Within r2SCAN+U, Cs4NiOF4 [P4/nmm] is found to have a heat of formation of -2.46 eV/atom.
Within r2SCAN0, magnesium hafnium fluoride (MgHfF6) [Fm-3m, cubic] is found to have a heat of formation of -4.11 eV/atom.
Ba2TiReO6 [Fm-3m] was studied in HSE06, where its calculated density equals 7.81 g/cm^3.
Within r2SCAN+D4, C2NS2Cl3 [P-1, triclinic] is found to have an atomic volume of 20.6 Å3/atom. Experimentally, C2NS2Cl3 (P212121) has a volume of 20.87 Å³/atom (193 K, diffraction).
Rh2SiTe2 [C2/m, monoclinic] was studied in r2SCAN+rVV10, where its atomic volume equals 20.2 Å3/atom.
Li5Te2Br [P3m1, trigonal] was studied in PBEsol, quasi-harmonic to first order, where its average linear thermal expansion coefficient at 300 K (PBEsol) equals 26.3 ppm/K, its average Grüneisen parameter at 300 K (PBEsol) equals 1.05 and its (∂P/∂T)_V at 300 K from PBEsol equals 1.67 MPa/K.
Within r2SCAN, barium titanium fluoride (Ba3Ti4F18) [P-1, triclinic] is found to have an atomic volume of 16.7 Å3/atom.
Within r2SCAN, potassium copper phosphide (KCu2P4) [I4/mmm, tetragonal] is found to have a heat of formation of -0.33 eV/atom.
Within r2SCAN+D4 with independent particles and HSE06's gap, Se6Br3Cl [P1, triclinic] (gap: HSE06, wavelength: 589, thickness: 500) is found to have a spread in the absorption edge across light polarizations of 0.61 eV, an α at λ = 589 nm of 14.74 per μm, a maximum theoretical power conversion efficiency (PCE) of a solar absorber layer 500 nm thick of 26.5 % and an ε_∞ (IPA) of 8.70.
ReCo2Pd2 [I4/mmm] was studied in r2SCAN, where its maximum on-site magnetic moment equals 1.89 μ_B, its saturation magnetization equals 0.00 T, its magnitude of the spin polarisation P at the Fermi energy equals 0.0 % and its lowest energy among non-FM spin configurations, referenced to FM equals -52 meV per magnetic atom.
Within r2SCAN+rVV10, Cu2GeTe3 (copper germanium telluride) [Imm2, orthorhombic] is found to have a calculated density of 6.11 g/cm^3, an energy relative to competing phases of 13 meV/atom, a cohesive energy of 3.40 eV/atom and a Fermi-level density of states of 0.15 per eV per atom. In the lab, Cu2GeTe3 (phase not stated) shows a density of 5.92 g/cm³.
TlTcO4 (thallium pertechnetate) [I4_1/a, tetragonal] was studied in r2SCAN, where its heat of formation equals -1.47 eV/atom.